DFT results

In experiments on Sb2Se3 (Pnma), the volume is 26.92 Å³/atom (diffraction). rev-vdW-DF2 gives Sb2Se3 (P-3m1) an atomic volume of 28.6 Å^3/atom.